At the PBEsol level, the neutral Ga vacancy (V_Ga) in InGaPAs (space group R3m, #160) (28-atom cell) shows a mean outward relaxation of the nearest neighbours around the defect of -0.584 Å and a maximum host-atom displacement of 2.184 Å. According to PBE, PdSn4 (space group Ccce) has a N(E) within ~0.2 eV of E_F of 0.330 states/eV per atom. At the PET-OMAD-S (machine-learned potential) level, ordered Nb0.75Ta0.25Al2 (space group Cm, #8) shows a bulk elastic modulus of 129 GPa. At the vdW-DF-cx level, the (100) surface of Co2ZrSi2 (space group I4/mmm) (7.4 Å film) shows a N(E) within ~0.2 eV of E_F of 0.991 states/eV per atom. At the rev-vdW-DF2 level, the (110) face of ordered Hf0.5Ti0.5Si2 (space group F222, #22) (4.3 Å film) shows a work function of 3.9 eV. According to PBEsol, a Bi atom occupying a S lattice site (Bi_S) (next to 1 Cd and 3 Zn) in Cd3Zn2S3Se2 (space group Cm, #8) (1 in 9) has a lattice parameter a of 13.59 Å, a b of 4.115 Å, a unit-cell edge length c of 10.02 Å, an average nearest-neighbor distance at the 4-coordinate dopant site of 2.696 Å and a relative change in volume per atom of 3.036 %. According to LDA, a sheet of InP (space group P4/nmm) (2 layers) (remark: doubtful) has a density of states at the Fermi level of 0.180 states/eV per atom. At the r²SCAN level, the (11-20) surface of GaAl3O6 (space group R-3) (9.7 Å film) (remark: doubtful: it includes the strain energy of another functional's geometry) shows a γ_surf of 1.8 J/m². According to revPBE, the (100) face of ordered AgBr0.5I0.5 (space group C2/m, #12) (19.2 Å film) (remark: doubtful: it includes the strain energy of another functional's geometry) has a γ_surf of 0.0 J/m². According to LDA, SnSi2GeO8 (space group C2, #5) has a m_e* of 0.60 m₀. According to PBE, the neutral Si vacancy (V_Si) in orthorhombic tridymite (silicon dioxide) (space group C2221, #20) (36-atom cell, Si-rich) (remark: doubtful: it includes the strain energy of another functional's geometry) has a formation enthalpy of 14.7 eV. According to HSE06, the (11-20) face of rhombohedral aluminium carbide (5.0 Å film) has a calculated minimum direct energy gap of 1.071 eV. According to MACE-MPA-0 (machine-learned potential), Ta5VN6 (space group P-6) has an enthalpy of formation of -1.0 eV atom⁻¹. At the LDA level, a sheet of WS2 (space group P63/mmc) (3 layers) shows an ionization potential of 5.4 eV. As measured, WS2 (R3m) has an ionisation energy of 5.74 eV (film, 1 layer). According to PBE, a Zn atom occupying an Al lattice site (Zn_Al) in ordered Sc0.6Al0.4N (space group R-3m, #166) (1 in 8) (remark: doubtful: it includes the strain energy of another functional's geometry) has a substitution energy of 3.9 eV. At the PBE+D3(BJ) level, Mg2Hg2SeTe3 (space group Pm, #6) shows a volume of 32 Å^3/atom. According to r²SCAN, Ag2BC (space group P-6m2) (remark: doubtful: the cell and its end members may not have kept one structure) has an AgB–AgC mixing energy (P63/mmc endmembers as reference) of -113.4 meV/atom. According to vdW-DF, a neutral F interstitial (F_i) in ZrHf2N4 (space group Pm, #6) (28-atom cell, from the pure elements) (remark: doubtful: it includes the strain energy of another functional's geometry) has a formation enthalpy of -2.3 eV. According to PBE, the neutral W vacancy (V_W) in WPt (space group P4/mmm, #123) (32-atom cell, W-rich) has a formation enthalpy of 1.3 eV. According to r2SCAN+rVV10, the (10-10) face of ThNiIn (space group P-62m, #189) (6.3 Å film) has a N(E) within ~0.2 eV of E_F of 1.077 states/eV per atom. According to PBE, ZrGe2Si3N8 (space group Pm, #6) has a reciprocal of the direction-averaged inverse hole effective mass of 1.259 m₀. According to PBE, a neutral Sn-on-Si antisite (site 4 of 5) in SnSi5Ge6 (space group Cm) (36-atom cell) has a mean outward relaxation of the nearest neighbours around the defect of 0.166 Å and a maximum host-atom displacement of 0.171 Å. According to PBEsol, K2PtC2 (space group P-3m1) has a volume of 23 Å^3/atom. According to PBE, a Pt atom occupying a Ni lattice site (Pt_Ni) in Fe3Co2Ni (space group P-3m1, #164) (1 in 6) has a substitution energy of -0.2 eV. At the SevenNet-0 (machine-learned potential) level, B20 manganese monosilicide (space group P213, #198) shows a volume of 12 Å^3/atom. When it is measured, the volume is 11.82 Å³/atom (diffraction). At the PBE level, the (100) face of Ti4O5 (space group I4/m, #87) (6.6 Å film) shows a γ_surf of 1.2 J/m². At the PBE level, a sheet of 1T-platinum diselenide (space group P-3m1, #164) (1 layer) shows a calculated band gap of 1.4 eV. As measured, PtSe2 (layered 1T, P-3m1) has a band gap of 0.6 eV (few layers, 2 layers, scanning tunneling spectroscopy). At the LDA level, the (11-20) surface of CdHgSSe (space group R3m) (8.4 Å film) shows an electron affinity of 4.8 eV. According to PBE+D3(BJ), a S atom occupying a N lattice site (S_N) (site 6 of 8) in ordered Ge0.5Si2.5N4 (space group Pm, #6) (1 in 24) (remark: doubtful: it includes the strain energy of another functional's geometry) has a substitution energy of 4.8 eV. At the PBE level, the (100) face of PdAu3 (space group C2/m, #12) (4.7 Å film) shows a mean nearest-neighbour (NN) spacing of 2.845 Å, a slab thickness between the outermost nuclei of 2.551 Å and a separation of the closest pair of atoms of 2.832 Å. According to PBEsol+D3(BJ), Al3InAsSb3 (space group R3m, #160) (remark: doubtful: it includes the strain energy of another functional's geometry) has an enthalpy of formation of -0.1 eV atom⁻¹. At the r²SCAN level, the (001) face of galena (lead(II) sulfide) (9.0 Å film) shows a calculated band gap of 1.3 eV. Experiment gives bulk PbS (NaCl type, Fm-3m) a band gap of 0.42 eV (300 K, direct).